Computed values

At the r2SCAN level, ordered MgSe0.5Te0.5 (space group P4/mmm, No. 123) (remark: without LO-TO splitting) shows a highest zone-center phonon frequency of 241 cm⁻¹. At the r2SCAN level, CuCNS (space group P63mc) (+5.4% shear strain between [0001] and [1-100]) (remark: without LO-TO splitting) shows a highest zone-center phonon frequency of 2205 cm⁻¹. In experiments on unstrained CuCNS (3-layer polytype, R3m), the highest zone-centre phonon is 2173 cm⁻¹ (powder, Raman). According to EAM (force field), χ-WCo3 (-3% uniaxial deformation along [0001], cell otherwise fixed) (remark: without LO-TO splitting) has a highest zone-center phonon frequency of 333 cm⁻¹. According to HSE06+D3(BJ), vanadium pentoxide (space group P-1, No. 2) (uniaxially strained by +1% along [100]) (remark: without LO-TO splitting) has a highest zone-center phonon frequency of 1103 cm⁻¹. Measurements on unstrained V2O5 (layered V2O5 (PDF 41-1426), Pmmn) find a highest zone-centre phonon of 996 cm⁻¹ (powder, operando Raman spectroscopy). According to MACE-MPA-0 (machine-learned potential), TiIr (space group Cmmm, No. 65) (remark: without LO-TO splitting) has a highest zone-center phonon frequency of 281 cm⁻¹. According to PET-OMat-S (machine-learned potential), B3AlP3As (space group Pmm2) (remark: without LO-TO splitting) has a highest zone-center phonon frequency of 737 cm⁻¹. According to r2SCAN, TlInSeCl6 (space group I-4, No. 82) (uniaxially strained by -0.8% along [001]) (remark: without LO-TO splitting) has a highest zone-center phonon frequency of 290 cm⁻¹. At the PET-OMat-S (machine-learned potential) level, diyttrium carbide electride (remark: without LO-TO splitting) shows a highest zone-center phonon frequency of 376 cm⁻¹. At the AM05 level, FrKBr2 (space group R-3m, No. 166) (remark: without LO-TO splitting) shows a highest zone-center phonon frequency of 103 cm⁻¹. According to r2SCAN, Ag8Ga (space group I4/mmm, No. 139) (remark: without LO-TO splitting) has a highest zone-center phonon frequency of 147 cm⁻¹. According to HSE06+D3, AuC2N3 (space group Cmcm, No. 63) (biaxially strained by +1.2% in the (001) plane) (remark: without LO-TO splitting) has a highest zone-center phonon frequency of 2521 cm⁻¹. According to PET-OMAD-S (machine-learned potential), SrSn2S3 (space group I4/mmm) (remark: without LO-TO splitting) has a highest zone-center phonon frequency of 222 cm⁻¹.